First-principles data

PET-MAD-S 1.6 (machine-learned potential) predicts that ε-cobalt monosilicide (remark: without LO-TO splitting) has an ω_max(Γ) of 439 cm⁻¹. In the lab, CoSi (P213) shows a highest zone-centre phonon of 423.4 cm⁻¹ (B20 cubic, single crystal, 40 K, inelastic neutron scattering).
PET-OMat-S (machine-learned potential) gives TaZrCN in P4/mmm, tetragonal (remark: without LO-TO splitting) an ω_max(Γ) of 580 cm⁻¹.
SevenNet-0 (machine-learned potential) predicts that ordered Mg₀.₇₅Zn₀.₂₅O in Pm3̄m, cubic (remark: without LO-TO splitting) has an ω_max(Γ) of 467 cm⁻¹.
PET-OMAD-S (machine-learned potential) predicts that Sc₂Cd₂CP₂ in P6̄m2, hexagonal (remark: without LO-TO splitting) has an ω_max(Γ) of 611 cm⁻¹.
PET-OMat-S (machine-learned potential) gives B2 NbRu in Pm-3m (remark: without LO-TO splitting) an ω_max(Γ) of 130 cm⁻¹.
PET-MAD-S 1.6+D3(BJ) (machine-learned potential) predicts that ordered RuGe₀.₇₅Si₀.₂₅ in R3, rhombohedral (remark: without LO-TO splitting) has an ω_max(Γ) of 396 cm⁻¹.
DFT-PBEsol predicts that lonsdaleite germanium (remark: without LO-TO splitting) has an ω_max(Γ) of 289 cm⁻¹. In the lab, it shows a highest zone-centre phonon of 299 cm⁻¹ (4-layer polytype, powder, Raman).
PET-OMAD-S (machine-learned potential) gives zinc silicon nitride in R3m, rhombohedral (remark: without LO-TO splitting) an ω_max(Γ) of 1005 cm⁻¹.